First-principles data

Formula  Symmetry  Case  Theory  Remark  Result  expt.
CH3N3O2Se  P-1  at 8 GPa  rVV10  without LO-TO splitting  ω_max(Γ) 3159 1/cm  -
Ba2ZnO2Cl2  #12  -  SevenNet-l3i5 (machine-learned potential)  -  mean atomic volume 25 Å³ per atom  -
GaAl3P3As  #6  -  PET-OMat-S (machine-learned potential)  -  ΔEf -0.5 eV per atom  -
Pd3Cu2In2  R-3m  -1% biaxial strain in the (0001) plane  r2SCAN  -  electronic density of states near the Fermi level (within about 0.2 eV) 0.335 states/eV per atom; strain-induced change in total energy 2.776 meV/atom; average in-plane stress (σxx + σyy)/2 (tensile > 0) -2.851 GPa  -
RhCuPt3  I4mm  -  RPA@r2SCAN  -  ΔEf 0.0 eV per atom  -
PdNi4Cu4In3  #156  3 GPa  HISS  -  mean atomic volume 13 Å³ per atom  -
C14H8Fe2N6O4S4  P-1  -  HSE06+D3  -  largest on-site spin moment 3.229 Bohr magnetons  -
WAlO4  #12  +1% isotropic strain within the (100) plane  DD-r2SCANH  -  calculated band gap 2.7 eV  -
C30H12O4  #2  -  PET-MAD-S 1.6+D3(BJ) (machine-learned potential)  doubtful: the cell isn't fully relaxed  mean atomic volume 10 Å³ per atom  volume 9.88 Å³/atom (298 K, diffraction)
C2H6Cl2SO  #4  -  r2SCAN+D3(BJ)  without LO-TO splitting  ω_max(Γ) 3176 1/cm  -
chalcopyrite AgGaSe2  I-42d  +2.25% shear strain between [001] and [110]  r2SCAN50  -  calculated band gap 3.9 eV  unstrained AgGaSe2 (I-42d): band gap 1.76 eV (powder, room-temperature reflectance)
Mg2CdGeS4  #8  +3% equibiaxial strain in (001), other strain components zero  rev-vdW-DF2  doubtful: the gap is so narrow that the bands may be crossed or inverted  calculated minimum vertical band gap 1.109 eV  -
TaW2Se4Te2  #156  -  r2SCAN+rVV10  -  electronic density of states near the Fermi level (within about 0.2 eV) 0.522 states/eV per atom  -
SrBPO5  #154  in the BaBPO5 lattice  LC-ωPBE  -  calculated minimum vertical band gap 12.62 eV; median optical transition energy 21.04 eV  -
RuRh2In3  #139  +0.75% isotropic strain within the (001) plane  PET-MAD-S 1.6 (machine-learned potential)  -  mean atomic volume 17 Å³ per atom  -
C14H24N2NiO15P4  #15  +1% isotropic strain within the (001) plane  r2SCAN+rVV10  -  calculated band gap 3.0 eV  -
ScGaGe  #63  -  PBEsol  -  Debye temperature (elastic) 335.8 K  -
Ta8Pt  #139  -  r2SCAN  -  electronic density of states near the Fermi level (within about 0.2 eV) 0.672 states/eV per atom  -
FeNi2Te4  #12  +0.5% isotropic strain within the (100) plane  PBEsol+DMFT  -  calculated band gap 0.0 eV  -
SrBi2O6  P-31m  +3% uniaxial strain along [11-20]  mBJ  -  strong-absorption onset (α = 10 μm⁻¹) 3.146 eV; 589 nm reflectivity 12.15 %; real refractive index (589 nm) 2.070; imaginary part of the refractive index at 589 nm 0.000; real refractive index (193 nm) 1.963; imaginary part of the refractive index at 193 nm 0.792  -
CsRbH2  #123  -  LDA  -  calculated band gap 2.2 eV  -
Ni7Pt2  #162  -  GAM  -  total magnetic moment per atom 0.6 μ_B/atom  -
RhSnTe  #14  -  optB88-vdW  doubtful: it includes the strain energy of another functional's geometry  ΔEf -0.4 eV per atom  -
D022 TaPd3  #139  -  r2SCAN  -  electronic density of states near the Fermi level (within about 0.2 eV) 0.338 states/eV per atom; mean Fermi speed 5.606 10⁵ m/s; isotropic shear modulus μ (Hill approximation) 92.68 GPa; E_VRH 245.2 GPa; C11 304.9 GPa; C12 210.0 GPa  -
Ni6AgCu  #12  -  HSE06  doubtful  mean atomic volume 13 Å³ per atom  -
Pt3Pd2Cu  P-3m1  -  PBEsol  -  mean atomic volume 14 Å³ per atom  -
PbB2ZrO6  #148  4 GPa  r2SCAN  -  mean atomic volume 12 Å³ per atom  -
SmNiO3  Pm-3m  started as Pm-3m  SCAN  -  electronic density of states near the Fermi level (within about 0.2 eV) 1.333 states/eV per atom; spin polarisation near the Fermi level 99.86 %; largest on-site spin moment 5.062 Bohr magnetons  -
ScSnO  #129  -  MACE-MPA-0 (machine-learned potential)  -  mean atomic volume 18 Å³ per atom  -
YLu2TaO7  #63  +2.25% isotropic strain within the (001) plane  PBEsol  -  harmonic average of the effective mass of holes over crystal directions 1.579 m0; strain-induced change in total energy 11.57 meV/atom; average in-plane stress (σxx + σyy)/2 (tensile > 0) 6.632 GPa  -
LiMnAs  P4/nmm  -  PBEsol  not the ground state  mean atomic volume 15 Å³ per atom  -
Ta5Sn  Cmmm  -  PBEsol  -  mean atomic volume 18 Å³ per atom  -